Simulation summary

crystal & symmetry & system & theory & remark & result & measured \\
\hline
PdRbCsBr$_{5}$Cl & Imm2 & - & rSCAN & doubtful & directionally averaged hole effective mass (harmonic mean) 1.193 m_e & - \\
stishovite (SiO$_{2}$) & P4$_{2}$/mnm & - & GW (G0W0 from PBEsol) & - & theoretical energy band gap 7.8 eV & optical gap 8.75 eV (single crystal, 290 K, optical absorption threshold) \\
ordered Sn$_{0.2}$Si$_{0.8}$C & R3m & +1.5% uniaxial strain along [11-20] & GFN1-xTB (tight binding) & - & cell volume per atom 12 Å^3/atom & - \\
ScBi2BO6 & R3 & - & DFT-PBE & - & electron effective mass 1.14 m_e & - \\
ordered Sc$_{0.5}$Ga$_{0.5}$N & R$\bar{3}$m & - & r2SCAN+rVV10 & - & cell volume per atom 10 Å^3/atom & - \\
ordered Zr$_{0.5}$Ti$_{0.5}$C & P2/m & - & DFT-PBEsol & - & formation enthalpy -0.1 eV per atom & - \\
zinc-blende HgSe & F$\bar{4}$3m & +2.4% biaxial strain in the (001) plane & PBEsol+D3 & doubtful: differences from other cells or methods may come from unequal k-meshes, smearings or other settings; without LO-TO splitting & maximum zone-center phonon frequency (no LO-TO splitting) 138 cm⁻¹ & unstrained HgSe (F-43m): highest zone-centre phonon 133 cm⁻¹ (90 K, Raman scattering) \\
GeSe & - & 2D sheet, +1.5% uniaxial strain along a shortest lattice vector & DFT-PBEsol & - & transverse in-plane strain ε$_{trans}$ -1.039 % & - \\
Cd3SSeTe & Cm & - & mBJ & - & electron effective mass 0.19 m_e & - \\
ordered In$_{0.5}$Al$_{0.5}$N & P3m1 & - & DFT-PBE & - & theoretical energy band gap 0.3 eV & In0.5Al0.5N (alloy, wurtzite, P63mc): optical gap 2.56 eV (film, sputtered on sapphire, degenerate n-type 10^20-10^21 cm-3, Burstein-Moss shifted) \\
ordered Si$_{0.5}$Ge$_{0.5}$ & R$\bar{3}$m & +1% uniaxial strain along [11-20] & Tersoff (force field) & - & cell volume per atom 21 Å^3/atom & - \\
CaZn3Te4 & Amm2 & - & WC & doubtful: it includes the strain energy of another functional's geometry & formation enthalpy -0.5 eV per atom & - \\